Simulation summary

GGA-PBE predicts that the (112̄0) surface of rhombohedral SrCaSTe [R3m] (4.4 Å thick) has a theoretical lowest direct band-gap energy E_dir of 2.435 eV.
PBE+rVV10L predicts that orthorhombic YIn₂N₃ [Immm] has a theoretical lowest direct band-gap energy E_dir of 0.682 eV.
GGA-PBE gives the (11-20) surface of Sn2SeTe [R-3m] (4.4 Å film) a theoretical lowest direct band-gap energy E_dir of 1.195 eV.
r2SCAN+D3(BJ) gives a two-dimensional crystal of tetragonal Ge₂CO₂ [I4̄m2] (1 ML) a theoretical lowest direct band-gap energy E_dir of 2.239 eV.
PBE+D4 predicts that the (101̄0) surface of B8 MgTe (7.2 Å thick) has a theoretical lowest direct band-gap energy E_dir of 1.941 eV. As measured, bulk MgTe (F-43m) has a band gap of 3.5 eV (quoted in the Experimental column of Table 1).
GLLB-SC predicts that a two-dimensional crystal of monoclinic WMoSe₄ [C2/m] (2 monolayers) has a theoretical lowest direct band-gap energy E_dir of 1.855 eV. In experiments on bulk WMoSe4 (alloy, P63/mmc), the smallest direct gap is 1.56 eV (optical absorption at room temperature).
GGA-PBE predicts that the (101̄1) surface of trigonal CaMg₂Sb₂ [P3̄m1] (17.7 Å thick) has a theoretical lowest direct band-gap energy E_dir of 1.159 eV.
GGA-PBE gives the (112̄0) surface of rhombohedral TaGe₂Sb [R3m] (3.7 Å thick) a theoretical lowest direct band-gap energy E_dir of 0.567 eV.
HSE predicts that the (110) surface of SnGeTe2 [P4/mmm] (12.2 Å film) has a theoretical lowest direct band-gap energy E_dir of 0.846 eV.
HSE06@PBE gives the (112̄0) surface of trigonal NaLiAl₂S₄ [P3m1] (9.6 Å thick) a theoretical lowest direct band-gap energy E_dir of 3.400 eV.
HSE predicts that the (010) surface of marcasite-type OsP₂ (8.8 Å thick) has a theoretical lowest direct band-gap energy E_dir of 1.288 eV.
HSE predicts that rhombohedral GeBi₂Te₄ [R3̄m] has a theoretical lowest direct band-gap energy E_dir of 0.851 eV. Experimentally, GeBi2Te4 (R-3m) has a band gap of 0.18 eV.
HSE06@PBE predicts that a two-dimensional crystal of hexagonal InGaSe₂ [P6₃mc] (2 monolayers) has a theoretical lowest direct band-gap energy E_dir of 1.796 eV.
GGA-PBEsol gives the (001) surface of CaCl2-type CaBr₂ (6.5 Å thick) a theoretical lowest direct band-gap energy E_dir of 4.166 eV.
PBE0@PBE predicts that the (110) surface of pyrite-type ZnSe₂ (4.4 Å thick) has a theoretical lowest direct band-gap energy E_dir of 2.935 eV.
HSE06@PBE predicts that the (100) surface of orthorhombic HfZrO₄ [Pmmn] (3.5 Å thick) has a theoretical lowest direct band-gap energy E_dir of 5.567 eV.
PBE0 gives the (10-11) surface of KSbO3 [R-3] (18.2 Å film) a theoretical lowest direct band-gap energy E_dir of 5.039 eV.
PBE+D3(BJ) predicts that monoclinic W₂S₃Se [Cm] has a theoretical lowest direct band-gap energy E_dir of 1.521 eV.
r²SCAN predicts that the (100) surface of tetragonal BaCdPF [P4/nmm] (6.6 Å thick) has a theoretical lowest direct band-gap energy E_dir of 1.126 eV.
r2SCAN+D3(BJ) gives the (11-20) surface of Al3PAs2 [P3m1] (4.0 Å film) a theoretical lowest direct band-gap energy E_dir of 2.548 eV.
PBE0 predicts that the (010) surface of monoclinic SnSiGe [Cm] (slab thickness 4.2 Å, H-passivated) has a theoretical lowest direct band-gap energy E_dir of 3.389 eV.
r2SCAN+rVV10 predicts that a sheet of BiSbSTe2 [R3m] (3 layers) has a theoretical lowest direct band-gap energy E_dir of 0.405 eV.
HSE06@PBE predicts that rock-salt ZnO [Fm-3m] has a theoretical lowest direct band-gap energy E_dir of 3.867 eV. In experiments on ZnO (P63mc), the band gap is 3.35 eV (300 K).
HSE06@PBE gives InI [Cmcm] a theoretical lowest direct band-gap energy E_dir of 1.660 eV.